Calculated properties

We ran PBEsol on tetragonal ordered SrZr<sub>0.5</sub>Ti<sub>0.5</sub>O<sub>3</sub> [#123] and found that its volume is 13.0 Å³/atom.

When tetragonal tantalum tungsten germanide (TaWGe<sub>2</sub>) [#123] is calculated with PBE, the volume is 17.7 Å³/atom.

When tetragonal ordered PbSe<sub>0.5</sub>Te<sub>0.5</sub> [#123] is calculated with PBEsol, the volume is 30.9 Å³/atom.

We ran MACE-MPA-0 (machine-learned potential) on Ti4C3N [Pm-3m] and found that its volume is 10.0 Å³/atom.

We ran PBE+D3(BJ) on trigonal ordered W<sub>0.5</sub>Mo<sub>0.5</sub>Se<sub>1.5</sub>Te<sub>0.5</sub> [#156] (-3.6% biaxial strain in the (0001) plane) and found that its volume is 19.7 Å³/atom.

When wurtzite CdS [#186] (-0.75% biaxial strain in the (0001) plane) is calculated with PBE, the volume is 25.9 Å³/atom. Experimentally, unstrained CdS (P63mc) has a volume of 25.12 Å³/atom (diffraction).

We ran r²SCAN on hexagonal ordered V<sub>5</sub>Ge<sub>1.5</sub>Si<sub>1.5</sub> [#189] and found that its volume is 13.5 Å³/atom.

When orthorhombic TiTaNbRu<sub>3</sub> intermetallic [#25] (-0.75% biaxial strain in the (001) plane) is calculated with PBEsol, the volume is 15.0 Å³/atom.

When TiVO3 [R-3] (-1% biaxial strain in the (0001) plane) is calculated with SevenNet-0 (machine-learned potential) (remark: not the ground state), the volume is 10.8 Å³/atom.

When tetragonal scandium aluminum oxide (ScAlO<sub>3</sub>) [#140] is calculated with PBEsol, the volume is 9.3 Å³/atom. As measured, ScAlO3 (Pnma) has a volume of 9.30 Å³/atom (293 K, diffraction).

When HfTiZr2Se8 [I-42m] is calculated with PBE, the volume is 24.0 Å³/atom.

We ran r²SCAN on Ca2TiPbO6 [P4/mmm] and found that its volume is 13.1 Å³/atom.

We ran PBE on Sr2Ni2Si3 [Cmcm] and found that its volume is 19.1 Å³/atom.

When simple cubic Bi [#221] is calculated with PBEsol, the volume is 33.5 Å³/atom. In experiments on Bi (R-3m), the volume is 35.38 Å³/atom (diffraction).

We ran LDA on trigonal ScGe<sub>2</sub>SbTe<sub>5</sub> [#156] and found that its volume is 27.2 Å³/atom.

We ran PBEsol on orthorhombic ordered Ni<sub>2</sub>Ge<sub>0.25</sub>Si<sub>0.75</sub> [#44] (at 8 GPa) and found that its volume is 10.5 Å³/atom.

We ran PBE on LaGdO2S [P3m1] (-1.5% uniaxial strain along [11-20]) and found that its volume is 18.5 Å³/atom.

When trigonal indium scandium manganese oxide (InScMn<sub>2</sub>O<sub>6</sub>) [#164] (no spin) is calculated with PBEsol, the volume is 10.7 Å³/atom.

When hexagonal Ti<sub>9</sub>Nb intermetallic [#187] (at 5 GPa) is calculated with PBEsol, the volume is 16.1 Å³/atom.

We ran PET-MAD-S 1.6 (machine-learned potential) on RbPb2PBr2 [P-6m2] (+2% biaxial strain in the (0001) plane) and found that its volume is 33.2 Å³/atom.

When cubic yttrium fluoride (YF<sub>3</sub>) [#221] is calculated with PET-OMat-S (machine-learned potential), the volume is 20.9 Å³/atom. Measurements on YF3 (Pnma) find a volume of 11.95 Å³/atom (diffraction).

When TlBiS2 [R-3m] (+1.5% biaxial strain in the (0001) plane) is calculated with PBE, the volume is 28.3 Å³/atom. Measurements on unstrained TlBiS2 (R-3m) find a volume of 26.59 Å³/atom (295 K, diffraction).

We ran PBE on tetragonal erbium nickel arsenide (Er<sub>4</sub>NiAs) [#124] and found that its volume is 24.0 Å³/atom.

We ran SevenNet-l3i5 (machine-learned potential) on orthorhombic iron palladium boride (FePdB<sub>2</sub>) [#26] (remark: doubtful: it relaxed to a cell whose proportions differ from the given one's by over 8%) and found that its volume is 9.7 Å³/atom.